DFT results

ordered CdIn0.5Al1.5O4 (Cm), ε_biax = +4.5% in the (001) plane by GGA-PBE → electron band mass 0.25 m_e
YScTa2O8 (P2), +1.5% uniaxial deformation along [100], cell otherwise fixed by LDA (remark: doubtful) → electron band mass 2.93 m_e
27R-SiC, +1.6% [11-20] uniaxial strain by GGA-PBE → electron band mass 0.38 m_e [experiment: unstrained SiC (α, P63mc): electron mass = 0.6 m_e (averaged effective mass)]
InCu7O4 (C2/m) by PBE+D3(BJ) → electron band mass 0.17 m_e
C (Fd-3m), -1.5% biaxial strain in the (001) plane, other dimensions held by r²SCAN → electron band mass 0.38 m_e [experiment: unstrained C (diamond, Fd-3m): electron mass = 0.386 m_e (single crystal, conductivity, time-resolved cyclotron resonance)]
ordered Mg2Ge0.5Si0.5O4 (P3m1), +0.8% [0001] uniaxial strain by GLLB-SC (remark: doubtful: the differences between the cells may be largely numerical noise or rounding) → electron band mass 0.51 m_e
alpha-Ga2O3 (R-3c), ε_biax = +0.5% in the (0001) plane by GGA-PBE → electron band mass 0.20 m_e [experiment: Ga2O3 (alpha (corundum, rhombohedral), R-3c): electron mass = 0.297 m_e (film, in the basal plane, infrared ellipsometry)]
ordered Ba0.5Sr0.5ZrO3 (Pmm2) by rev-vdW-DF2+U → electron band mass 0.59 m_e
InCl3 (R-3c) by PBE+D3(BJ) → electron band mass 0.42 m_e
SnCdHgSe3 (P3m1) by LDA (remark: doubtful: the gap is so narrow that the bands may be inverted) → electron band mass 0.15 m_e
GaN (P63/mmc), at 1.5 GPa by mBJ → electron band mass 0.25 m_e [experiment: GaN (P63mc) at ambient pressure: electron mass = 0.2 m_e]
CuAlBr4 (C2/m) by PBE+D3(BJ) → electron band mass 0.36 m_e
BaSnF6 (R-3) by GGA-PBE → electron band mass 0.77 m_e
GeTi2O6 (C222), lattice fixed to that of GeHf2O6 by GGA-PBE → electron band mass 1.37 m_e
TiSiN2O (Cc), at a pressure of 8 GPa by GGA-PBEsol → electron band mass 2.05 m_e
ZnSnO3 (C2/m) by GGA-PBEsol → electron band mass 0.17 m_e
AlB3N3P (Cm), ε_biax = +2% in the (001) plane by GFN1-xTB (tight binding) → electron band mass 1.22 m_e
In2YAl3N6 (Cm), -1% biaxial strain in the (001) plane by GGA-PBEsol → electron band mass 0.22 m_e
YScIn2N4 (Pmm2) by GGA-PBE → electron band mass 0.20 m_e
Bi2FeAlO6 (R3), ε_biax = +2.4% in the (11-20) plane by GGA-PBE (remark: doubtful) → electron band mass 5.35 m_e
PbAl2TiO6 (R32) by r²SCAN (remark: doubtful) → electron band mass 1.92 m_e
Cd3MnTe4 (Pmm2), (001) in-plane biaxial strain of +4.5%, no out-of-plane cell relaxation by LDA → electron band mass 0.08 m_e
PbTi2SnO6 (P4/mmm), at 3 GPa by PBE+U (remark: doubtful) → electron band mass 0.71 m_e
cubic Si3N4, (110) in-plane biaxial strain of +1.6%, no out-of-plane cell relaxation by BLYP → electron band mass 0.39 m_e [experiment: Si3N4 (amorphous): electron mass = 0.5 m_e (film, approximate value)]